DFT results

r²SCAN gives SrLa₂Ni₉In₆ [P6/mmm] a total magnetic moment per atom of 0.00 μ_B/atom.
r²SCAN predicts that Nb₂Cr₃Si [P6₃/mmc] has a total magnetic moment per atom of 0.00 μ_B/atom.
r2SCAN+rVV10 predicts that Rb2CaH2F2 [I4/mmm] has a total magnetic moment per atom of 0.00 μ_B/atom.
r²SCAN predicts that La₃Bi₅O₁₂ [I-43m] has a total magnetic moment per atom of 0.00 μ_B/atom.
r²SCAN gives CaAl2S4 [Fddd] a total magnetic moment per atom of 0.00 μ_B/atom.
r2SCAN+rVV10 gives In3Bi [I-42d] a total magnetic moment per atom of 0.00 μ_B/atom.
PBE0 gives Y5GaSi6O21 [C2] a total magnetic moment per atom of 0.00 μ_B/atom.
r²SCAN predicts that Lu₂Be₂SiO₇ [P-42₁m] has a total magnetic moment per atom of 0.00 μ_B/atom.
r²SCAN predicts that Co₂Ni₂Ge [R-3m] has a total magnetic moment per atom of 0.00 μ_B/atom.
r2SCAN+rVV10 predicts that Zn₂SbI [I-42d] has a total magnetic moment per atom of 0.00 μ_B/atom.
r²SCAN gives MnGeO₄ [P4₂/m] a total magnetic moment per atom of 0.00 μ_B/atom.
r²SCAN gives Ni₂Ir₃Zn₃ [P4/mmm] a total magnetic moment per atom of 0.00 μ_B/atom.
r²SCAN predicts that K2Mg5B4N8 [C2/c] has a total magnetic moment per atom of 0.00 μ_B/atom.
r²SCAN predicts that ScPt₉In₄ [P6₃/mmc] has a total magnetic moment per atom of 0.00 μ_B/atom.
r²SCAN predicts that V₅S₆ [P-31c] (remark: the magnetic order is undecided) has a total magnetic moment per atom of 0.18 μ_B/atom.
r2SCAN+rVV10 gives AlSiAsO₆ [P4₂nm] a total magnetic moment per atom of 0.00 μ_B/atom.
r2SCAN+rVV10 gives K₄Li₂MgSiAs₄ [I-42m] a total magnetic moment per atom of 0.00 μ_B/atom.
r²SCAN gives V₂AlB₆ [R3m] a total magnetic moment per atom of 0.00 μ_B/atom.
r²SCAN predicts that Li₂Hf₃N₄ [R-3m] has a total magnetic moment per atom of 0.00 μ_B/atom.
r²SCAN predicts that Zr5Pt2In4 [Pnma] has a total magnetic moment per atom of 0.00 μ_B/atom.
r²SCAN predicts that Ga₃Al₅O₁₂ [C2/m] has a total magnetic moment per atom of 0.00 μ_B/atom.
r2SCANh gives Sr24MoSi7O8 [Pm] a total magnetic moment per atom of 0.00 μ_B/atom.
When BaRuO3 (3C cubic perovskite, Pm-3m) is measured, the saturation moment per atom is 0.16 μB. r2SCAN+U gives BaRuO3 [Pna21] a total magnetic moment per atom of 0.00 μ_B/atom.
HSEsol predicts that Mg₁₃Cd₇Zn₁₄GeSe₃₅ [P1] has a total magnetic moment per atom of 0.00 μ_B/atom.
r2SCAN+rVV10 predicts that CsNi₆In₄Sb₄ [P6/mmm] has a total magnetic moment per atom of 0.00 μ_B/atom.
r2SCAN+U predicts that NiMnO₂ [R-3m] has a total magnetic moment per atom of 0.00 μ_B/atom.
r²SCAN gives LaMn₂Ni₃ [Cmmm] a total magnetic moment per atom of 0.00 μ_B/atom.
r2SCAN+rVV10 gives palladium selenate [C2/c] a total magnetic moment per atom of 0.00 μ_B/atom.
r²SCAN gives tantalum nitride [P6₃/mmc] a total magnetic moment per atom of 0.00 μ_B/atom.
r2SCAN+rVV10 predicts that CoTa₂Te₆ [C2/m] (remark: the magnetic order is undecided) has a total magnetic moment per atom of 0.00 μ_B/atom.
r²SCAN predicts that Ni₅AlSe [P4/mmm] has a total magnetic moment per atom of 0.00 μ_B/atom.
r²SCAN gives Tb₆ThSe₈ [Fm-3m] (remark: 4f moments left out) a total magnetic moment per atom of 0.00 μ_B/atom.